formula	space group	system	theory	remark	result	measured
trigonal MoSSe	P3m1, trigonal	As_Se (site 1 of 3), 8.33% As	r²SCAN+D3(BJ)	-	lattice constant a 3.241 Å; lattice constant c 18.74 Å; mean distance from the doped site to its 3 nearest neighbours 2.516 Å; change in volume per atom -0.816 %	-
chalcopyrite AgGaSe2	I-42d	-	DFT (r2SCAN)	-	lattice constant a 6.018 Å; lattice constant c 10.99 Å	a = 5.988, c = 10.88 Å
monoclinic ordered Cd₀.₆Hg₀.₄Se₀.₂Te₀.₈	Cm, monoclinic	-	DFT (PBEsol)	-	lattice constant a 7.849 Å; lattice constant b 4.553 Å; lattice constant c 18.69 Å; density 6.666 g/cm³; mean distance to the nearest neighbour 2.758 Å; mean distance from Hg to its 4 nearest neighbours 2.805 Å	-
CdO	Fm-3m	Lu substituting for Cd, 1 in 16	DFT (r2SCAN)	-	lattice constant a 4.740 Å; mean distance from the doped site to its 6 nearest neighbours 2.269 Å; change in volume per atom 0.994 %	-
Sc2CoSi2	C2/m	-	DFT (r2SCAN)	-	lattice constant a 9.845 Å; lattice constant b 3.939 Å; lattice constant c 9.411 Å; density 4.262 g/cm³; mean distance to the nearest neighbour 2.461 Å; β of the conventional cell 118.9 °	-
trigonal MnHfAs₂	P-3m1, trigonal	-	DFT (PBEsol)	-	lattice constant a 3.677 Å; lattice constant c 11.94 Å	-
trigonal ULa₂O₆	P-3m1, trigonal	-	hybrid DFT (HSE06)	-	lattice constant a 3.921 Å; lattice constant c 9.689 Å; density 7.876 g/cm³; mean distance to the nearest neighbour 2.217 Å; shortest distance between two atoms 1.970 Å	-
HfIrRhSn	I-4m2	Fe substituting for Ir, 12.5% Fe	DFT (r2SCAN)	-	lattice constant a 4.228 Å; lattice constant c 7.460 Å; mean distance from the doped site to its 12 nearest neighbours 2.845 Å; change in volume per atom -0.679 %	-
Pb2SnS2Se	Pm	P substituting for S (site 4 of 4), 1 in 8	DFT (r2SCAN)	-	lattice constant a 6.027 Å; lattice constant b 5.957 Å; lattice constant c 9.495 Å; mean distance from the doped site to its 6 nearest neighbours 2.920 Å; change in volume per atom -1.520 %	-
wolframite-type InNbO₄	-	Ge_Nb, 1 in 4	DFT (r2SCAN)	-	lattice constant a 4.812 Å; lattice constant b 5.754 Å; lattice constant c 5.142 Å; mean distance from the doped site to its 6 nearest neighbours 1.908 Å; change in volume per atom -1.942 %	-
monoclinic ordered Cd₀.₈Hg₀.₂S₀.₄Se₀.₆	Cm, monoclinic	-	DFT (PBEsol)	doubtful: the k-mesh, or the interpolation on it, may be too coarse	lattice constant a 7.338 Å; lattice constant b 4.246 Å	-
cubic FeCo₂Ga	Fm-3m, cubic	-	DFT (r2SCAN)	-	lattice constant a 5.671 Å	a = 5.737 Å (L2_1)